Computed values

We ran SOGGA11 on CoPd2Ni (space group R3m) and found that its magnetic moment is 0.76 μB per atom. When EuCdSn (space group P63mc) is calculated with v2-sregTM, the magnetic moment is 2.33 μB per atom. When a sheet of rhombohedral Mn1 Ni1 S1 Te1 (space group R3m, #160) (thickness of 2 layers) is calculated with r2SCAN+rVV10 (remark: doubtful), the magnetic moment is 0.87 μB per atom. When the (11-20) surface of KGdTe2 (space group R-3m) (8.9 Å film) is calculated with r2SCAN, the magnetic moment is 1.75 μB per atom. We ran r2SCAN+rVV10 on O′3-type Na3SbCo2O6 and found that its magnetic moment is 0.50 μB per atom. When a (010)-oriented surface of orthorhombic Dy1 In2 Ni1 (space group Cmcm, #63) (film thickness 10.2 Å) is calculated with PBEsol+SOC, the magnetic moment is 1.15 μB per atom. When Li2Sc2TiRu3O12 (space group P1) is calculated with r2SCAN, the magnetic moment is 0.30 μB per atom. We ran PBEsol on a (11-20)-oriented surface of rhombohedral Fe1 La2 O6 Sn1 (space group R-3, #148) (film thickness 5.8 Å) (remark: not the ground state) and found that its magnetic moment is 0.40 μB per atom. We ran r2SCAN on a (110)-oriented surface of tetragonal Cr1 Cu8 (space group I4/mmm, #139) (film thickness 10.8 Å) and found that its magnetic moment is 0.46 μB per atom. When rhombohedral Cu1 Ge1 Ni2 O6 (space group R3, #146) is calculated with AM05, the magnetic moment is 0.17 μB per atom. We ran TM on rhombohedral Cr3 Te8 Ti1 (space group R-3m, #166) and found that its magnetic moment is 0.61 μB per atom. We ran HISS on a (100)-oriented surface of monoclinic Al2 Fe8 Si1 (space group C2/m, #12) (film thickness 5.0 Å) and found that its magnetic moment is 2.05 μB per atom. We ran PBEsol on Co5GaC2 (space group Immm) (remark: not the ground state) and found that its magnetic moment is 0.10 μB per atom. When a (010)-oriented surface of orthorhombic Co3 Ir1 Ru1 (space group Imm2, #44) (film thickness 7.1 Å) is calculated with HSE06, the magnetic moment is 1.75 μB per atom. When a (001) film of GdP (about 8 Å thick, with Y for the outermost Gd) is calculated with PBEsol, the magnetic moment is 1.17 μB per atom. We ran HSE06 on a (0001)-oriented surface of hexagonal Br3 Np1 (space group P63/m, #176) (film thickness 6.5 Å) and found that its magnetic moment is 1.00 μB per atom. We ran r2SCAN on a (100)-oriented surface of tetragonal Ca1 Co1 Ge2 Pd1 (space group I-4m2, #119) (film thickness 4.1 Å) and found that its magnetic moment is 0.32 μB per atom. We ran WC on monoclinic Fe1 Mn2 Ni8 Pt1 (space group Cm, #8) and found that its magnetic moment is 1.24 μB per atom. We ran WC on D019 Fe3Ge and found that its magnetic moment is 1.51 μB per atom. Experimentally, Fe3Ge (P63/mmc) has a saturation moment per atom of 1.65 μB (ε (hexagonal)). When a (110)-oriented surface of tetragonal Ag1 Co1 Y2 (space group P4/mmm, #123) (film thickness 9.5 Å) is calculated with HSE06, the magnetic moment is 0.24 μB per atom. We ran HSE06 on a (001)-oriented surface of orthorhombic Fe4 Mn1 (space group Fmmm, #69) (film thickness 9.9 Å) and found that its magnetic moment is 2.91 μB per atom. When a (001)-oriented surface of tetragonal Fe1 Zn2 (space group I41/amd, #141) (film thickness 21.8 Å) is calculated with WC, the magnetic moment is 0.73 μB per atom. When tetragonal Ce1 Co1 Sb2 (space group P4/nmm, #129) is calculated with PBEsol+SOC, the magnetic moment is 0.20 μB per atom. When a (100)-oriented surface of tetragonal Co1 Nb8 (space group I4/mmm, #139) (film thickness 14.4 Å) is calculated with HSE06, the magnetic moment is 0.16 μB per atom. We ran r2SCAN on a (110)-oriented surface of tetragonal Fe1 Mn2 Ni2 Pt1 (space group P4mm, #99) (film thickness 5.8 Å) and found that its magnetic moment is 2.23 μB per atom. When orthorhombic Co7 Rh3 (space group Amm2, #38) is calculated with LDA, the magnetic moment is 1.28 μB per atom. We ran PBEsol on a (110)-oriented surface of tetragonal Al1 Co1 Y2 (space group P4/mmm, #123) (film thickness 4.8 Å) and found that its magnetic moment is 0.10 μB per atom. When the (110) surface of Fe5PtPd3Ni (space group P4mm) (7.5 Å film) is calculated with HSE06, the magnetic moment is 1.86 μB per atom. When hexagonal Fe3 S4 (space group P63/m, #176) is calculated with r2SCAN, the magnetic moment is 1.51 μB per atom. Experimentally, Fe3 S4 (Fd-3m) has a saturation moment per atom of 0.5343 μB (powder, 5 K, magnetometry). We ran r2SCAN on Fe2CoNi4 (space group I4/mmm) and found that its magnetic moment is 1.45 μB per atom. We ran r2SCAN on tetragonal Br2 Cr1 (space group P42/mnm, #136) and found that its magnetic moment is 1.33 μB per atom. When trigonal Fe2 O6 Sr1 (space group P-31m, #162) is calculated with PBEsol+SOC (remark: not the ground state), the magnetic moment is 0.67 μB per atom.